| Formula | Symmetry | Case | Method | Remark | Result | observed |
|---|---|---|---|---|---|---|
| chalcopyrite CdSnP$_{2}$ | I-42d, No. 122 | Ni$_{\mathrm{Cd}}$, dopant: Ni, 10% | r2SCAN | - | lattice constant a 5.907 Å; lattice constant c 11.42 Å; mean distance from the doped site to its 4 nearest neighbours 2.229 Å; change in volume per atom -2.378 % | - |
| In3P2Sb | Pmm2 | - | r2SCAN | - | density 5.104 g/cm³; mean distance to the nearest neighbour 2.611 Å; lattice constant a 4.326 Å; lattice constant b 13.00 Å; lattice constant c 6.109 Å; mean distance from Sb to its 4 nearest neighbours 2.779 Å | - |
| Sr$_{3}$HfFe$_{2}$O$_{9}$ | P-3m1, No. 164 | - | PBEsol+DMFT | - | largest lasting moment of a d shell in the paramagnet 3.802 μB; largest instantaneous moment of a d shell 3.958 μB | - |
| Sr$_{8}$Bi$_{4}$OF$_{2}$ | I4/mmm, No. 139 | Sn$_{\mathrm{Bi}}$ (14-fold site), 1/8 substitution | HSE06 | doubtful: a missing or small moment may come from starting with too little spin, or none | calculated widest gap near the Fermi level 1.077 eV; net spin moment of the cell 0.000 μB; largest spin moment on one atom 0.000 μB | - |
| ordered Hf$_{0.6}$Ti$_{0.4}$N | I4/mmm, No. 139 | - | mBEEF | doubtful: it includes the strain energy of another functional's geometry | energy of formation -1.81 eV per atom | - |
| ordered Zr$_{0.75}$Ti$_{0.25}$Se$_{0.5}$Te$_{1.5}$ | P2/m, No. 10 | atomically thin sheet, 1-layer | rev-vdW-DF2 | - | energy of formation -0.86 eV per atom | - |
| YbRh6P4 | P3 | S substituting for P (9-fold site), 1 in 12 | r2SCAN+SOC | doubtful: it includes the strain energy of another functional's geometry | substitution energy 1.81 eV | - |
| NiSn$_{2}$ | Pnma, No. 62 | - | MACE-MPA-0 (machine-learned potential) | - | volume 20.8 Å³ per atom | - |
| FeNi$_{4}$Al$_{3}$ | Cmmm, No. 65 | - | HSE06 | not the ground state; doubtful: it includes the strain energy of another functional's geometry | energy of mixing from Fe5Al3 and Ni5Al3 in the Cmmm structure -98.26 meV/atom | - |
| GdMnSb$_{2}$O$_{8}$ | P2, No. 3 | - | HISS | doubtful | calculated band gap 3.00 eV | - |
| NbRh$_{8}$ | I4/mmm, No. 139 | - | r2SCAN | - | calculated band gap 0.00 eV | - |
| La$_{4}$GeP$_{2}$Se | P2/m, No. 10 | - | LDA | - | density of states within about 0.4 eV of the Fermi level 0.303 states/eV per atom | - |
| FePd3Cu | Cmcm | - | LDA | - | net moment 0.78 μB per atom | - |
| Ni2CuIn2 | P-3m1 | (10-10) surface, 7.1 Å film | HSE06 | doubtful | density of states within about 0.2 eV of the Fermi level 0.337 states/eV per atom | - |
| Au$_{2}$Ag | I4/mmm, No. 139 | (001) slab, 18.4 Å thin film | BEEF-vdW | - | density of states within about 0.2 eV of the Fermi level 0.286 states/eV per atom | - |
| LaTl5S4 | C2/m | - | r2SCAN | - | volume 30.9 Å³ per atom | - |
| TiPt2Al | - | (110) film, about 8 Å thick, with Ga for the outermost Al | r2SCAN | - | density of states within about 0.2 eV of the Fermi level 0.612 states/eV per atom; spin polarisation near the Fermi level 2.62 %; largest spin moment on one atom 0.959 μB | - |
| α-cristobalite GeO$_{2}$ | - | V$_{\mathrm{Ge}}$ (q = 0), periodic cell with 24 atoms | r2SCAN0 | - | calculated widest gap near the Fermi level 3.724 eV; calculated gap between filled and empty levels 3.724 eV; net spin moment of the cell 4 μB; largest spin moment on one atom 0.894 μB | undoped GeO2 (rutile, P42/mnm): band gap = 4.68 eV |
| Mo$_{3}$Al$_{8}$ | C2/m, No. 12 | - | vdW-DF-cx | - | density of states within about 0.4 eV of the Fermi level 0.202 states/eV per atom | - |
| Fe$_{3}$Al$_{2}$Si | P6$_{3}$/mmc, No. 194 | (10-10) slab, 12.4 Å thin film | HISS | - | work function 4.33 eV | - |
| TaMo$_{7}$ | P4/mmm, No. 123 | Mo$_{\mathrm{Ta}}$ (q = 0), supercell size: 32 atoms, chemical potential limit: Ta-rich | HSE06 | doubtful: it includes the strain energy of another functional's geometry | defect formation energy 0.72 eV | - |
| La$_{4}$Ti$_{3}$O$_{12}$ | R-3, No. 148 | Cd$_{\mathrm{Ti}}$ (site 2 of 2), 1/6 substitution | RS-DDH | - | calculated widest gap near the Fermi level 1.944 eV; calculated gap between filled and empty levels 1.350 eV; net spin moment of the cell 2 μB; largest spin moment on one atom 0.622 μB | undoped La4Ti3O12 (R-3): band gap = 3.9 eV (powder, diffuse reflectance) |
| LiTaRuSi | F-43m, No. 216 | (110) slab, 6.4 Å thin film | PBEsol | - | calculated band gap 0.00 eV | - |
| WC-type HfS | - | (11-20) slab, 10.1 Å thin film | r2SCAN+SOC | doubtful: it includes the strain energy of another functional's geometry | surface energy 2.03 J/m² | - |
| Ge2TeS2 | Cc | neutral Te vacancy, 30-atom cell, from the pure elements | r2SCAN+D3(BJ)-ATM+SOC | doubtful: it includes the strain energy of another functional's geometry | defect formation energy 0.96 eV | - |
| Ti$_{2}$WSi$_{2}$ | P4/mbm, No. 127 | V$_{\mathrm{Ti}}$ (q = 0), periodic cell with 30 atoms | r2SCAN | - | density of states within about 0.4 eV of the Fermi level 0.444 states/eV per atom | - |
| Pt$_{3}$Pd$_{2}$Zn$_{4}$ | P-3m1, No. 164 | - | PBEsol | without LO-TO splitting | top optical phonon 223 cm⁻¹ | - |
| Cs$_{2}$PtI$_{2}$Br$_{2}$ | Pmm2, No. 25 | - | PBEsol | - | bulk modulus 9 GPa | - |
| AuSn$_{5}$Sb$_{4}$ | I4/mmm, No. 139 | (100) slab, 4.2 Å thin film | optB88-vdW | - | work function 4.57 eV | - |
| MgRuAs | P-62m | - | r2SCAN | - | lattice constant a 6.706 Å; lattice constant c 3.598 Å | - |
| Cu$_{3}$AsSe$_{4}$ | Pmn2$_{1}$, No. 31 | (110) slab, 10.1 Å thin film | PBEsol | - | density of states within about 0.2 eV of the Fermi level 0.570 states/eV per atom | - |
| Y$_{2}$Sc$_{2}$O | P4/mmm, No. 123 | - | MS1 | - | density of states within about 0.4 eV of the Fermi level 1.008 states/eV per atom | - |